RbICl2 (Pnma): calculated and measured properties

### Formation energy
| source | value | notes |
|---|---|---|
| r2SCAN+rVV10 | -1.333 eV/atom | calculated |
| measured | -491.3 kJ/mol, or -1.273 eV/atom | formation enthalpy, powder, reaction calorimetry with aqueous silver nitrate |